Computed values

* MnSe (P63/mmc): CHGNet 0.3.0 (machine-learned potential) (remark: not the ground state; doubtful: it relaxed to a cell whose proportions differ from the given one's by over 8%) bulk modulus 55 GPa
* BaAgPSe4 (I-4): mBJ photon energy at which the absorption coefficient reaches 10 μm⁻¹ 3.280 eV, spectral reflectance at 589 nm 17.19 %, index of refraction at 589 nm 2.417, k at 589 nm 0.001, index of refraction at 193 nm 1.869, k at 193 nm 1.121
* 1T-NbS2 (P-3m1): MACE-MPA-0 (machine-learned potential) (remark: doubtful: it includes the strain energy of another functional's geometry) total energy with respect to the P63/mmc structure 25.31 meV per atom
* NaLi3Ta4O12 (Im-3): r2SCAN atomic volume 10.8 Å³ per atom
* Y4As3P (Pm-3m): r2SCAN lowest optical-branch frequency at the BZ center (negative for an imaginary mode) 98.21 cm^-1
* Xe (P63/mmc): HSE06+D3 theoretical lowest direct bandgap 7.383 eV, G_Hill 0.88 GPa, Young's modulus (Voigt–Reuss–Hill average) 2.25 GPa, E − E_fcc 0.00 meV per atom, polycrystalline Poisson's ratio ν (Hill average) 0.280; vs measured: Xe (Fm-3m): band gap 9.3 eV (exciton series limit in absorption and reflection)
* Co4Pd3Ni (Immm): PBEsol net magnetization 1.11 μB/atom
* Sn4SSe3 (C2/m), -0.8% uniaxial strain along [001]: PBEsol atomic volume 25.5 Å³ per atom
* CoPt3Al12 (P4/mmm): PET-OMat-S (machine-learned potential) bulk modulus 137 GPa
* CuAgC8As6 (Cm): rev-vdW-DF2 formation energy per atom 0.69 eV atom⁻¹
* LiAg2InCl6 (R3): PBEsol hole conductivity effective mass (directional harmonic mean) 2.823 m₀
* VPt2S6 (R-3), spins alternating (10-10) planes: mBEEF net magnetization 0.00 μB/atom
* Bi2FeAlO6 (P4/mmm): vdW-DF2 density of electronic states g(E) within roughly 0.2 eV on either side of the Fermi level 0.321 states/eV per atom, spin polarisation near the Fermi level -72.90 %, max. atomic spin moment m_s 3.510 μB
* CoPt4 (I4/mmm): PBEsol (remark: without LO-TO splitting) highest phonon wavenumber at q = 0 (without LO–TO splitting) 254 cm^-1
* Ba3CaCo2O8 (P-3m1): r2SCAN (remark: not the ground state) atomic volume 16.2 Å³ per atom
* SnSi5C6 (P-4m2): HSE06 theoretical lowest direct bandgap 2.013 eV
* KLuTe2 (R-3m): CAM-B3LYP atomic volume 34.9 Å³ per atom
* Cd2Zn2SeTe3 (Fmm2), C2 order: Stillinger-Weber (force field) atomic volume 29.5 Å³ per atom
* AuCd2InSe4 (Cm): rSCAN (remark: doubtful: it includes the strain energy of another functional's geometry) formation energy per atom -0.55 eV atom⁻¹
* SnNi5 (P-62m): HSE06 (remark: doubtful: the cell isn't fully relaxed) atomic volume 12.6 Å³ per atom
* BaPtSi3 (I4mm), -3% biaxial strain in the (001) plane: revTPSS density of electronic states g(E) within roughly 0.2 eV on either side of the Fermi level 0.294 states/eV per atom, strain energy per atom 22.05 meV per atom, mean biaxial stress (tension positive) -6.367 GPa
* RbCl2 (I4/mmm): r2SCAN+D3(BJ) atomic volume 33.7 Å³ per atom
* Ti2MoRh (Fm-3m): AM05 (remark: doubtful: it includes the strain energy of another functional's geometry) formation energy per atom -0.51 eV atom⁻¹
* Ba4MgIn3 (R-3m): PBEsol bulk modulus 24 GPa